{"formula": "Cu2ZnI4", "sg": "I-42m", "xc": "GW (G0W0 from r²SCAN)", "calculated bandgap [eV]": 2.88, "measured": "Cu2ZnI4 (I-42m): band gap = 3.1 eV (film, optical absorption)"}
{"formula": "CuAlSnSe4", "sg": "I-4", "case": "ε_biax = +2% in the (001) plane", "xc": "HSE06 hybrid DFT", "calculated bandgap [eV]": 1.84, "measured": "unstrained CuAlSnSe4 (tetragonal): band gap = 1.9 eV"}
{"formula": "TiRuAl5", "sg": "P4/mmm", "xc": "HSE06 hybrid DFT", "remark": "without LO-TO splitting", "maximum zone-center phonon frequency (no LO-TO splitting) [cm-1]": 381}
{"formula": "MnFeInGa", "sg": "Pmmm", "case": "ε_biax = -2% in the (010) plane", "xc": "GGA-PBEsol", "density of states N(E) averaged over approximately E_F ± 0.2 eV [states/eV per atom]": 0.681, "⟨v_F⟩ [10⁵ m/s]": 3.610, "spin polarisation of the electronic states near the Fermi level [%]": -49.11, "largest atomic spin magnetic moment [μB]": 2.782, "elastic strain energy [meV atom⁻¹]": 8.546, "average in-plane stress (tensile positive) [GPa]": -5.296}
{"formula": "Nb3Co", "sg": "Pm-3n", "xc": "GGA-PBEsol", "compression modulus [GPa]": 208}
{"formula": "CuCd2AlS4", "sg": "I-4", "xc": "r2SCAN meta-GGA", "hole effective mass m_h* harmonically averaged over directions [m_0]": 0.631}
{"formula": "MgRhZn", "sg": "Pm", "xc": "GGA-PBEsol", "frequency of the lowest Γ-point optical mode (negative values denote imaginary frequencies) [cm-1]": 73.75, "electron-phonon interaction constant lambda": 0.191, "mean free path of electrons at 300 K [nm]": 16.31}
{"formula": "MnPt3O6", "sg": "Cmmm", "xc": "HSE06 hybrid DFT", "remark": "not the ground state", "V/N [Å³ per atom]": 11.3}
{"formula": "Li2InGaTe4", "sg": "I-42m", "xc": "r2SCAN meta-GGA", "ρ [g/cm³]": 4.695, "average nearest-neighbor distance [angstrom]": 2.687, "a-axis lattice constant [angstrom]": 6.199, "cell length c [angstrom]": 13.05, "mean Li-site bond distance (CN = 4) [angstrom]": 2.735}
{"formula": "defect chalcopyrite manganese gallium sulfide", "case": "ε_biax = +3% in the (001) plane", "xc": "r²SCAN+rVV10", "V/N [Å³ per atom]": 21.9, "measured": "unstrained MnGa2S4 (C2/c): volume = 20.77 Å³/atom (diffraction)"}
{"formula": "LaNbO4 (lanthanum orthoniobate)", "sg": "F-43m", "xc": "GGA-PBEsol", "calculated bandgap [eV]": 4.60, "measured": "LaNbO4 (C2/c): optical gap = 4.35 eV (from a fit that allows for excitons, at an unstated temperature, by diffuse reflectance, on a powder)"}
{"formula": "SrPbWO6", "sg": "P312", "xc": "r2SCAN meta-GGA", "V/N [Å³ per atom]": 15.2}
{"formula": "KLi4NBr2", "sg": "R-3m", "xc": "MACE-MPA-0 (machine-learned potential)", "c44 [GPa]": 25.97, "Poisson's ratio ν_H in the Hill approximation": 0.242, "v_L (polycrystal) [km/s]": 4.573, "isotropic aggregate V_S [km/s]": 2.669, "θ_D from elastic constants [K]": 335.8}
{"formula": "VIr5", "sg": "Cmmm", "xc": "PET-OMat-S (machine-learned potential)", "V/N [Å³ per atom]": 14.2}
{"formula": "RbCrF6", "sg": "R-3", "case": "ε_biax = -2.4% in the (0001) plane", "xc": "GGA-PBEsol", "remark": "without LO-TO splitting", "maximum zone-center phonon frequency (no LO-TO splitting) [cm-1]": 653}
{"formula": "CaPd2Sn", "sg": "R-3m", "case": "uniaxial [1-100] strain of +4.5%, laterally clamped", "xc": "r2SCAN meta-GGA", "remark": "without LO-TO splitting", "maximum zone-center phonon frequency (no LO-TO splitting) [cm-1]": 210}